At the rVV10 level, Na2H6PtO6 (No. 147) shows a mean atomic volume of 9.0 Å3/atom. In the lab, Na2H6PtO6 (P-3) shows a volume of 9.33 Å³/atom (diffraction).
According to PET-OMat-S (machine-learned potential), CaAlSi (No. 129) has a min. optical phonon freq. at Γ (imag. as negative) of 134.5 cm⁻¹.